Computed values

LaTeCl (P4/nmm), -1.2% uniaxial strain along [110] by r²SCAN => volume 29 Å³ per atom
ZnLiB₂ (P6̄m2) by SevenNet-l3i5 (machine-learned potential) => volume 10 Å³ per atom
Nb₃CS₂ (P3̄m1) by PBEsol => volume 14 Å³ per atom
Hf₂S₃Se (P3m1) by PBE+D3(BJ) => volume 22 Å³ per atom
Ti₃HfSi₃Ge (Pm), +2% uniaxial strain along [001] by PBE => volume 16 Å³ per atom
Ti₂ZrPb₃O₉ (Pm) by PBEsol => volume 13 Å³ per atom
TaBiSr₂O₆ (P4/mmm) by PBE => volume 16 Å³ per atom
Ti₄HfS₃Se₇ (P3m1), +2.4% biaxial strain in the (0001) plane by LDA => volume 20 Å³ per atom
Ta2NbMoP4 (Pmm2) by PET-OMAD-S (machine-learned potential) => volume 15 Å³ per atom
SrMgOS (R3m), at 12 GPa by PBE => volume 16 Å³ per atom
Zr₃CN₂ (C2/m), +2% uniaxial strain along [100] by PBE => volume 13 Å³ per atom
AlGaSb₂ (R3m), -4.5% uniaxial strain along [11-20] by PET-OMat-S (machine-learned potential) => volume 29 Å³ per atom
Pb₃Se₂Te (C2/m) by PBE => volume 32 Å³ per atom
Mn (manganese metal) (P4₁32) by PBE => volume 11 Å³ per atom; vs measured: Mn (I-43m): volume = 12.21 Å³/atom (298 K, diffraction)
ZnN₂O₆ (Pa3̄), -3% biaxial strain in the (110) plane by SevenNet-0 (machine-learned potential) => volume 12 Å³ per atom
GaInN₂ (P3m1) by PET-OMAD-S (machine-learned potential) => volume 13 Å³ per atom
Ni₆GeSi (P4/mmm) by PBE => volume 11 Å³ per atom
Ge₂BiSbS₅ (Cm), -1.5% uniaxial strain along [001] by r²SCAN => volume 25 Å³ per atom
Sc4AlN5 (R-3m), +1.2% uniaxial strain along [0001] by PBEsol => volume 11 Å³ per atom
Ba2ZrTiSe6 (Pmm2) by LDA => volume 26 Å³ per atom
AuCuBr2 (P-4m2) by PBE+D4 => volume 23 Å³ per atom
WVO₅ (I4mm) by revPBE => volume 17 Å³ per atom
NiPt₂Ge₂ (Amm2), +1% uniaxial strain along [100] by MACE-MPA-0 (machine-learned potential) => volume 15 Å³ per atom
zinc-blende InAs (F-43m) by MACE-MPA-0 (machine-learned potential) => volume 30 Å³ per atom; vs measured: volume = 27.79 Å³/atom (diffraction)
GeZrN2 (P-6m2) by r2SCAN+SOC => volume 13 Å³ per atom
Fe (iron) (I4/mmm) by LDA (remark: doubtful) => volume 10 Å³ per atom; vs measured: Fe (Im-3m): volume = 11.70 Å³/atom (8 K, diffraction)
Zr₂PbBaO₆ (Amm2), at 3 GPa by PBEsol => volume 14 Å³ per atom
Al₃InAs₄ (Amm2) by PBEsol => volume 24 Å³ per atom
Mn3Rh2Al3 (P-6m2) by PBE => volume 15 Å³ per atom
Sn (tin) (Imma), -3% biaxial strain in the (001) plane by PBEsol => volume 26 Å³ per atom; vs measured: unstrained Sn (I41/amd): volume = 27.06 Å³/atom (298 K, diffraction)
SnRb₂As₂ (Ibam) by r²SCAN => volume 37 Å³ per atom; vs measured: volume = 36.15 Å³/atom (diffraction)
WHfSi₄ (F222) by PBEsol => volume 14 Å³ per atom